Calculated properties

Q: What does PW91 give for Cu3TaAs2I2 (space group Cmm2)?
A: The average volume per atom is 25.7 A^3/atom.

Measurements on V5B2Si (I4/mcm) find a volume of 11.38 Å³/atom (diffraction).
Task: estimate the GGA-PBEsol result for V5B2Si T2 phase.
Answer: average volume per atom 10.9 A^3/atom

Q: What does PW91 give for CaI2 (space group Pnnm)?
A: The average volume per atom is 42.0 A^3/atom.

Task: estimate the GGA-PBE result for SrCaNb2O6 (space group P4/mmm).
Answer: average volume per atom 13.2 A^3/atom

Q: What does GGA-PBEsol give for LiBaF3 (space group Pm-3m)?
A: The average volume per atom is 12.4 A^3/atom.

Q: What does GGA-PBE give for MgCdZn2O4 (space group P3m1)?
A: The average volume per atom is 13.4 A^3/atom.

Q: What does GGA-PBEsol give for K2LiVS4 (space group Fddd) (+1% biaxial strain in the (001) plane)?
A: The average volume per atom is 25.2 A^3/atom.

Measurements on ZrC (Fm-3m) find a volume of 12.98 Å³/atom (298 K, diffraction).
Task: estimate the GGA-PBEsol result for ZrC (space group P63mc).
Answer: average volume per atom 14.6 A^3/atom

Task: estimate the revTPSS result for SnGe (space group P63/mmc) (remark: doubtful: it relaxed to a cell whose proportions differ from the given one's by over 8%).
Answer: average volume per atom 23.3 A^3/atom

Task: estimate the PET-OMAD-S (machine-learned potential) result for NbCrAlC (space group P-6m2).
Answer: average volume per atom 12.6 A^3/atom

Task: estimate the PET-OMat-S (machine-learned potential) result for MnFeNi6 (space group P4/mmm) (-1% biaxial strain in the (001) plane).
Answer: average volume per atom 11.0 A^3/atom

Task: estimate the revTPSS result for HfTiO4 (space group R-3m).
Answer: average volume per atom 10.1 A^3/atom

Task: estimate the GGA-PBEsol result for In2Ga3PAs4 (space group R3m) (at 4 GPa).
Answer: average volume per atom 23.0 A^3/atom

Q: What does MACE-MPA-0 (machine-learned potential) give for CoNi2Pd (space group P3m1)?
A: The average volume per atom is 12.2 A^3/atom.

In experiments on unstrained AlTaO4 (Pbcn), the volume is 10.06 Å³/atom (diffraction).
Task: estimate the GGA-PBEsol result for alumotantite (AlTaO4) (+0.8% biaxial strain in the (010) plane).
Answer: average volume per atom 10.1 A^3/atom

Q: What does PBE+U give for K2FeP2O7 (space group P-42_1m)?
A: The average volume per atom is 15.8 A^3/atom.

In experiments on unstrained CuZn2GaS4 (I-42m), the volume is 19.03 Å³/atom (299 K, diffraction).
Task: estimate the PET-OMat-S (machine-learned potential) result for CuZn2GaS4 (space group I-42m) (+1.5% uniaxial strain along [001]).
Answer: average volume per atom 19.7 A^3/atom

Task: estimate the DFT-LDA result for GeSi2O6 (space group C222).
Answer: average volume per atom 14.4 A^3/atom

Task: estimate the GGA-PBE result for double perovskite Sr2AlSbO6 (at 15 GPa).
Answer: average volume per atom 11.2 A^3/atom

Task: estimate the AM05 result for Ti2VCu3 (space group P3m1) (at 8 GPa).
Answer: average volume per atom 12.6 A^3/atom

Q: What does PET-MAD-S 1.6 (machine-learned potential) give for YAlN2 (space group P4/mmm)?
A: The average volume per atom is 12.1 A^3/atom.

Task: estimate the r²SCAN result for LaPtAl3 (space group I4mm).
Answer: average volume per atom 20.4 A^3/atom

Task: estimate the GGA-PBEsol result for TaNbC2 (space group R-3m) (+1.5% uniaxial strain along [0001]).
Answer: average volume per atom 11.1 A^3/atom

Task: estimate the LAK result for Ru4BiP (space group P4mm).
Answer: average volume per atom 16.7 A^3/atom

Task: estimate the GGA-PBEsol result for YSc2AlN4 (space group I4/mmm).
Answer: average volume per atom 11.4 A^3/atom

Task: estimate the GGA-PBE result for MnNbP2 (space group P-3m1) (at 1.5 GPa).
Answer: average volume per atom 14.3 A^3/atom

Q: What does optB88-vdW give for rock-salt HfC (space group Fm-3m) (-1% biaxial strain in the (110) plane)?
A: The average volume per atom is 12.4 A^3/atom.

Q: What does PBE+D3(BJ) give for Hf2Ta2TiSe10 (space group P3m1) (+1% biaxial strain in the (0001) plane)?
A: The average volume per atom is 22.4 A^3/atom.

Experimentally, NiSi2 (Fm-3m) at ambient pressure has a volume of 13.17 Å³/atom (diffraction).
Task: estimate the GGA-PBE result for NiSi2 (space group Fm-3m) (at 4 GPa).
Answer: average volume per atom 13.1 A^3/atom

In the lab, ZrRu2 (P63/mmc) shows a volume of 16.23 Å³/atom (diffraction).
Q: What does AM05 give for ZrRu2 (space group P6_3/mmc)?
A: The average volume per atom is 16.0 A^3/atom.

Task: estimate the rev-vdW-DF2 result for ZrTi3NbN5 (space group I4mm).
Answer: average volume per atom 10.4 A^3/atom

Q: What does GGA-PBEsol give for SnGe7 (space group Cm) (-2% biaxial strain in the (001) plane)?
A: The average volume per atom is 23.6 A^3/atom.